Simulation summary

Q: What does r²SCAN give for B20 MnSi (001) (8.9-Å-thick slab) (remark: doubtful)?
A: The work function is 4.44 eV.

Q: What does PBEsol give for SnO2 (0001) in P3_221, No. 154 (12.5-Å-thick slab)?
A: The ionization potential is 7.30 eV.
Measurements on SnO2 (rutile, P42/mnm) find an ionisation energy of 8.5 eV.

Task: estimate the non-SCC DFTB+LJ (tight binding) result for cubic diamond (C).
Answer: volume 5.8 Å³ per atom
Experimentally, it has a volume of 5.67 Å³/atom (303 K, diffraction).

Q: What does r2SCAN+rVV10 give for a sheet of NbSnS2Se2 in Cm, No. 8 (1-layer-thick film)?
A: The density of states within about 0.2 eV of the Fermi level is 0.419 states/eV per atom.

Task: estimate the r²SCAN result for the (110) surface of B2 ScRu in Pm-3m (18.2 Å film) (remark: doubtful: it includes the strain energy of another functional's geometry).
Answer: surface energy 2.05 J/m²

Q: What does WC give for IrGe (010) in Pnma, No. 62 (3.6-Å-thick slab)?
A: The work function is 4.69 eV.

Task: estimate the r²SCAN result for the Nb_Ge⁰ defect (site 1 of 2) in ScGe2NbO8 in I-4, No. 82 (periodic cell with 24 atoms).
Answer: net spin moment of the cell 1 μB and largest spin moment on one atom 0.387 μB

Task: estimate the PBEsol result for CoNi (10-10) in R-3m, No. 166 (4.9-Å-thick slab).
Answer: density of states within about 0.2 eV of the Fermi level 1.399 states/eV per atom, spin polarisation near the Fermi level -77.45 % and largest spin moment on one atom 1.862 μB

Task: estimate the MACE-MPA-0+D3(BJ) (machine-learned potential) result for Sb2SeTe2 in Pm, No. 6 (remark: without LO-TO splitting).
Answer: highest zone-center phonon frequency 183 cm⁻¹
As measured, Sb2SeTe2 (rhombohedral tetradymite-type, R-3m) has a highest zone-centre phonon of 168 cm⁻¹ (300 K, polarised micro-Raman).

Q: What does PBEsol give for antifluorite K2PtCl6 (111) in Fm-3m, No. 225 (17.3-Å-thick slab) (remark: doubtful: it includes the strain energy of another functional's geometry)?
A: The surface energy is 0.08 J/m².

Task: estimate the r²SCAN result for the Li_S⁰ defect (site 1 of 2) in orthorhombic LiGaS2 (periodic cell with 32 atoms).
Answer: net spin moment of the cell 0.998 μB and largest spin moment on one atom 0.195 μB

Q: What does PET-OMAD-S (machine-learned potential) give for ZrTaN2 in P-6m2?
A: The volume is 11.0 Å³ per atom.

Task: estimate the rVV10 result for the W_Mo⁰ defect (site 2 of 2) in WMo3Te8 in Imm2, No. 44 (24-site supercell, all Δμ = 0 relative to the elemental phases).
Answer: formation energy 0.63 eV

Task: estimate the vdW-DF-C09 result for a sheet of alpha-SnO in P4/nmm, No. 129 (1-layer-thick film).
Answer: electron affinity 2.26 eV
Experiment gives SnO (P4/nmm) an electron affinity of 3.8 eV (printed film about 4 nm thick, UPS).

Task: estimate the PBEsol result for the Ge_Si defect in TiSi in Cmmm, No. 65 (with 25% germanium).
Answer: density of states within about 0.4 eV of the Fermi level 0.617 states/eV per atom

Task: estimate the PBEsol result for Ba2N (11-20) in R-3m, No. 166 (6.0-Å-thick slab).
Answer: surface energy 0.64 J/m²

Q: What does HSE06@PBE give for CuPt-type InGaP2 (11-20) (4.1-Å-thick slab)?
A: The electron affinity is 3.35 eV.

Task: estimate the PBEsol+D3 result for fluorite-type Al2Cu (110) (8.1-Å-thick slab) (remark: doubtful: it includes the strain energy of another functional's geometry).
Answer: surface energy 1.78 J/m²

Q: What does PBE give for the (11-20) surface of SnSi5 in P3m1 (8.0 Å film, hydrogen-capped)?
A: The distance between the film's outermost nuclei other than H is 6.420 Å and the shortest distance between two atoms other than H is 2.354 Å.

Task: estimate the PBE result for La2Cu2In in P4/mbm.
Answer: theoretical band gap 0.00 eV

Task: estimate the LDA result for the Cd_Al defect (next to 4 Ag and 8 Al) in Ag3Al4 in I4/mmm, No. 139 (substitution level 1/20) (remark: doubtful: it includes the strain energy of another functional's geometry).
Answer: substitution energy 0.37 eV

Task: estimate the PBE+D3(BJ) result for a sheet of TiSn2S6 in C2/m, No. 12 (thickness of 2 layers).
Answer: cleavage energy 0.37 J/m²

Task: estimate the PBE result for a sheet of Sb8Te7S5.
Answer: energy of mixing from Sb2Te3 and Sb2S3 as such sheets 28.51 meV/atom

Task: estimate the LDA result for a sheet of Zr2TiSe6 in C2/m, No. 12 (1-layer-thick film) (remark: doubtful: it includes the strain energy of another functional's geometry).
Answer: formation energy -1.20 eV per atom

Q: What does r2SCAN+rVV10 give for a sheet of As4S3Se3 in Cm, No. 8 (thickness of 2 layers) (remark: doubtful)?
A: The ionization potential is 5.22 eV.

Task: estimate the PBE+D3(BJ) result for GeSiO4 (010) in P2_1/c, No. 14 (6.5-Å-thick slab).
Answer: electron affinity 5.64 eV

Q: What does PBE give for 2H-SiGe?
A: The volume is 22.1 Å³ per atom.

Task: estimate the PBE result for the (100) surface of Sc3In2N5 in C2/m (4.6 Å film).
Answer: work function 5.03 eV

Q: What does PBE give for the V_Te⁰ defect in PdPtSTe in Pmm2, No. 25 (32-site supercell, all Δμ = 0 relative to the elemental phases) (remark: doubtful: it includes the strain energy of another functional's geometry)?
A: The formation energy is 1.79 eV.

Q: What does LDA give for Y2Sc2AlIn3N8 in P2, No. 3?
A: The mean electron effective mass is 0.18 electron masses.

Q: What does PBEsol give for the (001) facet of galena (PbS) (14.7-Å-thick slab)?
A: The surface energy is 0.27 J/m².

Task: estimate the r2SCAN+rVV10 result for NiCu2 (110) in Fm-3m, No. 225 (11.3-Å-thick slab).
Answer: work function 4.82 eV